Task: estimate the r²SCAN result for tetragonal SrNiCoSn2 (space group P4/nmm, tetragonal).
Answer: formation energy -0.23 eV/atom

Task: estimate the PET-OMAD-S (machine-learned potential) result for rhombohedral InAl6P6Sb (space group R3m, rhombohedral) (remark: without LO-TO splitting).
Answer: highest zone-center phonon frequency 456 cm-1

Task: estimate the PBEsol+U result for cubic BaTaO3 (space group Pm-3m, cubic).
Answer: volume 13.5 Å³/atom

Task: estimate the r2SCAN+D3(BJ) result for monoclinic vanadium(III) bromide (space group C2/m, monoclinic) ((100)-layered antiferromagnetic order).
Answer: volume 27.6 Å³/atom

Task: estimate the PET-OMat-S (machine-learned potential) result for Ce2MnCuSi4 (space group Amm2).
Answer: bulk modulus 98 GPa

Task: estimate the LAK result for NiAs-type scandium monotelluride (space group P6_3/mmc, hexagonal).
Answer: density of states within about 0.2 eV of the Fermi level 0.820 states/eV per atom

Q: What does r2SCAN+rVV10 give for tetragonal V7Fe (space group I4/mmm, tetragonal)?
A: The volume is 12.6 Å³/atom.

Task: estimate the PBEsol result for hexagonal K2NbVS4 (space group P-6m2, hexagonal).
Answer: formation energy -1.17 eV/atom

Task: estimate the HSE06+D3 result for monoclinic TeAsBr (space group C2/m, monoclinic).
Answer: theoretical band gap 0.80 eV

Task: estimate the TASK result for monoclinic Cu3AgZn2Si2Te8 (space group C2, monoclinic).
Answer: median energy of the optical transitions 4.606 eV

Task: estimate the PBEsol result for cubic LuMn4Cu3O12 (space group Im-3, cubic).
Answer: net magnetic moment 0.46 μB/atom

Q: What does r²SCAN give for tetragonal ordered Mg4Ag3Al0.5Ga0.5 (space group I4/mmm, tetragonal)?
A: The density of states within about 0.4 eV of the Fermi level is 0.282 states/eV per atom.

Q: What does HSE06 give for tetragonal Na4TeO5 (space group I4, tetragonal)?
A: The lattice constant a is 7.302 Å, the lattice constant c is 4.854 Å, the density is 3.843 g/cm³ and the mean distance to the nearest neighbour is 2.054 Å.

Task: estimate the r²SCAN result for monoclinic V4W5 (space group C2/m, monoclinic).
Answer: density of states within about 0.2 eV of the Fermi level 0.731 states/eV per atom

Q: What does PET-OMat-S (machine-learned potential) give for Mn5Co6Ge (space group Immm)?
A: The volume is 11.5 Å³/atom.

Q: What does HSE06+D3 give for rhombohedral C5N4 (space group R3c, rhombohedral) (under an applied pressure of 2 GPa)?
A: The lattice constant a is 8.492 Å, the lattice constant c is 11.15 Å, the density is 1.661 g/cm³, the mean distance to the nearest neighbour is 1.183 Å, the shortest distance from N to its first shell of neighbours is 1.145 Å and the longest distance from N to its first shell of neighbours is 1.147 Å.
In experiments on C5N4 (R3c) at ambient pressure, a = 9.062, c = 11.625 Å.